GaSi$_7$Te$_2$ in Cmc2$_1$ / r2SCAN+D4 / volume per atom 24 Å³/atom
ThGeO$_4$ in I4$_1$/a / HSE / volume per atom 13 Å³/atom; vs lab value: ThGeO4 (I41/amd): volume 14.24 Å³/atom (diffraction)